Calculated properties

With r2SCAN+rVV10, we obtain for Pt₂Ni₂Ti [No. 12] an average volume per atom of 13 A^3/atom.

Calculations on tellurium(IV) oxide (TeO₂) [No. 5] (biaxial ε_∥ = +3%, (100) plane) with PET-OMAD-S+D3(BJ) (machine-learned potential) (remark: doubtful: it relaxed to a cell whose proportions differ from the given one's by over 8%) yield an average volume per atom of 15 A^3/atom. Experiment gives unstrained TeO2 (P41212) a volume of 14.70 Å³/atom (diffraction).

With rVV10, we obtain for Sn₂Ta₂S₇Se [No. 156] (uniaxial [112̄0] strain of +0.75%) an average volume per atom of 22 A^3/atom.

Calculations on CuTaTi [No. 129] (P = 3 GPa) with HSE06 yield an average volume per atom of 15 A^3/atom.

Calculations on SnSi₃ [No. 156] with PET-OMAD-S (machine-learned potential) yield an average volume per atom of 23 A^3/atom.

With LAK, we obtain for GaGeSb₂ [No. 166] an average volume per atom of 26 A^3/atom.

With rVV10, we obtain for Mo₂SSe₂Te [No. 6] (biaxial ε_∥ = -1%, (001) plane) an average volume per atom of 22 A^3/atom.

Calculations on AlB2N2P [I-4m2] (at 5 GPa) with PBEsol yield an average volume per atom of 9 A^3/atom.

With rVV10, we obtain for Bi₂In₂S₅ [No. 164] an average volume per atom of 25 A^3/atom.

With vdW-DF-cx, we obtain for CoPtO₂ [No. 166] (biaxial ε_∥ = -1.2%, (0001) plane) an average volume per atom of 10 A^3/atom.

Calculations on Be₄Ra₂AsP₃ [No. 38] with PBEsol yield an average volume per atom of 19 A^3/atom.

Calculations on Sn₃As₂SeS₅ [No. 1] (biaxial ε_∥ = +1%, (010) plane) with PBEsol yield an average volume per atom of 25 A^3/atom.

With PBEsol, we obtain for Al₂InAu₃ [No. 123] an average volume per atom of 18 A^3/atom.

Calculations on In3AlN3As [Cm] with LDA yield an average volume per atom of 16 A^3/atom.

With r2SCAN, we obtain for YMg₃ [No. 139] an average volume per atom of 25 A^3/atom.

With r2SCAN, we obtain for 2H-gallium monophosphide (biaxial ε_∥ = -2.25%, (112̄0) plane) an average volume per atom of 20 A^3/atom. Measurements on unstrained GaP (F-43m) find a volume of 20.24 Å³/atom (diffraction).

Calculations on Al₄InAs₂Sb₃ [No. 8] (uniaxial [010] strain of -1%) with HSE06 yield an average volume per atom of 27 A^3/atom.

With r2SCAN, we obtain for WZ aluminium arsenide an average volume per atom of 23 A^3/atom. Experimentally, AlAs (F-43m) has a volume of 22.67 Å³/atom (diffraction).

Calculations on Pb3Sn2S4Se [R3m] (-0.8% biaxial strain in the (0001) plane) with r2SCAN yield an average volume per atom of 26 A^3/atom.

With MACE-MPA-0 (machine-learned potential), we obtain for IrCoNb₂Zr₂Si₄ [No. 21] an average volume per atom of 16 A^3/atom.

With PBEsol, we obtain for PbSi₃CGe₃ [No. 38] an average volume per atom of 19 A^3/atom.

With HSE06, we obtain for GaNiTi [No. 189] (biaxial ε_∥ = -1%, (101̄0) plane) an average volume per atom of 13 A^3/atom. In the lab, unstrained GaNiTi (P-62m) shows a volume of 14.08 Å³/atom (diffraction).

With r2SCAN+SOC, we obtain for InHf₂N [No. 194] an average volume per atom of 17 A^3/atom.

With r2SCAN, we obtain for Ni₂Co₂Cr [No. 12] (remark: doubtful) an average volume per atom of 11 A^3/atom.

With r2SCAN, we obtain for delafossite silver indium oxide (uniaxial [112̄0] strain of -2%) an average volume per atom of 15 A^3/atom. Experimentally, unstrained AgInO2 (R-3m) has a volume of 14.63 Å³/atom (diffraction).

With LDA, we obtain for Al₃InSbAs₃ [No. 156] an average volume per atom of 25 A^3/atom.

With rVV10, we obtain for nickel phosphorus triselenide (NiPSe₃) [No. 12] (remark: not the ground state) an average volume per atom of 22 A^3/atom.

With B3LYP+SOC, we obtain for CdRb₂F₂I₂ [No. 139] (remark: doubtful: it relaxed to a cell whose proportions differ from the given one's by over 8%) an average volume per atom of 35 A^3/atom.

Calculations on α-dilanthanum trisulfide with N12 yield an average volume per atom of 24 A^3/atom. When La2S3 (Pnma) is measured, the volume is 25.78 Å³/atom (diffraction).

With AM05, we obtain for Si₂S₃O [No. 5] an average volume per atom of 21 A^3/atom.

Calculations on Zn₂SrN₂ [No. 164] with SevenNet-0 (machine-learned potential) yield an average volume per atom of 14 A^3/atom.

Calculations on CsLi2SeCl [I4mm] with PBEsol yield an average volume per atom of 25 A^3/atom.